Computed values

* NbW4MoC6 (space group #187): revPBE (remark: doubtful: it includes the strain energy of another functional's geometry) enthalpy of formation -0.20 eV atom⁻¹
* In3GaTe2Se2 (space group #22), uniaxial ε_[001] = +2%, ε_⊥ = 0: DFT-HSE06 theoretical band gap 0.47 eV
* CaHfCd6 (space group #123), uniaxially strained by -1.6% along [100]: RPBE N(E) within ~0.2 eV of E_F 0.559 states/eV per atom
* PbCdTe2 (space group #156): DFT (LDA) harmonic mean of the directional hole effective masses 0.409 m0
* Li2ZrWO6 (space group #146), -1.5% (0001) biaxial strain, out-of-plane dimension fixed: DFT-PBEsol average nearest-neighbour interatomic distance 1.927 angstrom, distance from oxygen to the closest atom in its first coordination shell 1.862 angstrom, distance from O to its farthest first-shell neighbor 2.275 angstrom
* MoSiC2 (space group P-4m2): DFT-PBE atomic volume 11.9 Å³ per atom
* Ge2BiSb3Te8, 2D form: PW91 (remark: doubtful) E_vac − E_VBM 4.60 eV
* Sc2Ge2Se5 (space group #164): GW (G₀W₀@PBEsol) theoretical minimum vertical band gap 1.069 eV
* Ag4GeCS6 (space group #8): DFT-r2SCAN frequency of the lowest Γ-point optical mode (negative values denote imaginary frequencies) 15.91 cm⁻¹
* ordered Hf0.5Zr0.5O2 (space group #65), uniaxially strained by +1% along [001]: rev-vdW-DF2 theoretical band gap 3.58 eV
* MoReS4 (space group #164): LDA (VWN) N(E) within ~0.4 eV of E_F 0.448 states/eV per atom
* Rb2PbSnCl6 (space group #123): revPBE+D3(BJ) atomic volume 35.4 Å³ per atom
* SnSi3C4 (space group P3m1), +2.25% biaxial strain in the (0001) plane: PET-MAD-S 1.6 (machine-learned potential) atomic volume 12.2 Å³ per atom
* GaSe, 2D form: HSE06@PBE theoretical band gap 3.01 eV
* zinc-blende InN, ε_biax = -2.4% in the (001) plane: GFN1-xTB (tight binding) atomic volume 17.0 Å³ per atom [experimental value: unstrained InN (P63mc): volume = 15.39 Å³/atom (diffraction)]
* Cd4Zn3SeTe6 (space group #160): DFT-PBE electron effective mass 0.06 m0
* HfTaSi (space group Pnma): DFT-PBEsol atomic volume 17.2 Å³ per atom
* MgIn2N2F2 (space group #216): PW91 (remark: doubtful: it includes the strain energy of another functional's geometry) enthalpy of formation -1.11 eV atom⁻¹
* LuYAl2O6 (space group #155), +1.5% (10-10) biaxial strain, out-of-plane dimension fixed: PET-MAD-S 1.6 (machine-learned potential) (remark: doubtful: the cells may differ in a second way, such as a distortion that only some of them made, so their differences needn't come from the stated change) E_strained − E_unstrained 3.989 meV atom⁻¹, ⟨σ_∥⟩ (tension positive) 5.552 GPa
* LaScPb (space group #139): DFT-r2SCAN incompressibility 57 GPa
* In2GaAs3 (space group P3m1): DFT-r2SCAN enthalpy of formation -0.39 eV atom⁻¹
* KScHf2O6 (space group #38): DFT (LDA) (remark: doubtful) electron effective mass 1.86 m0
* MnPt2Al (space group #225): DFT-r2SCAN N(E) within ~0.2 eV of E_F 0.415 states/eV per atom, mean Fermi velocity ⟨v_F⟩ 7.979 10⁵ m/s, spin polarization near E_F -16.37 %, highest spin moment of any atom 4.016 μ_B
* AgHgAsS3 (space group #9), ε_biax = -1% in the (001) plane: PBE+D3 theoretical band gap 1.19 eV [experimental value: unstrained AgHgAsS3 (Cc): optical gap = 1.9 eV (at an unstated temperature)]
* Ta2NbN3 (space group #189): rSCAN N(E) within ~0.2 eV of E_F 0.111 states/eV per atom
* MoSeS (space group #12), ε_biax = +1% in the (100) plane: DFT (LDA) theoretical band gap 0.69 eV [experimental value: MoSeS (P3m1): optical gap = 1.78 eV (film, 1 layer, 0 K, photoluminescence of the neutral exciton)]
* TiMoN2 (space group #174), ε_biax = +0.8% in the (0001) plane: PET-OMat-S (machine-learned potential) E_strained − E_unstrained 2.434 meV atom⁻¹, ⟨σ_∥⟩ (tension positive) 4.458 GPa
* α-Al2O3 (space group R-3c), at 7.5 GPa: PBE+D3(BJ) (remark: doubtful: it includes the strain energy of another functional's geometry) enthalpy relative to the C2/m phase -67.29 meV atom⁻¹
* marcasite-type OsAs2: DFT-PBE (remark: without LO-TO splitting) highest-frequency Γ mode without LO–TO splitting 312 cm⁻¹
* SnSc2Te4, 2D form: DFT (LDA) frequency of the lowest Γ-point optical mode (negative values denote imaginary frequencies) 38.84 cm⁻¹
* SnGeSi2O8 (space group #35), ε_biax = -3% in the (001) plane: LAK harmonic mean of the directional hole effective masses 1.375 m0, E_strained − E_unstrained 26.14 meV atom⁻¹, ⟨σ_∥⟩ (tension positive) -15.44 GPa
* In2B3N3As2 (space group R3m), at 6 GPa: r2SCAN+rVV10 ΔV/V -5.969 %